SCAN run on CeIr2 in Fd-3m finished: local spin moment on Ce = 0.39 μB
B3LYP run on CeNiC2 in Amm2 finished: local spin moment on Ce = 0.98 μB [experimental value: ordered moment 0.25 μB (orthorhombic CeNiC2 type, for Ce, neutron diffraction)]
PBE+D3 run on Ce15B8N25 in R-3c finished: local spin moment on Ce = 0.09 μB
PBE0 run on CeSn3 in Pm-3m finished: local spin moment on Ce = 1.01 μB
SCAN run on CeB6 in Pm-3m finished: local spin moment on Ce = 0.97 μB [experimental value: ordered moment 0.7 μB (CaB6 type, for Ce, 1.3 K)]
MS2 run on CeWO4Cl in Pc finished: local spin moment on Ce = 0.94 μB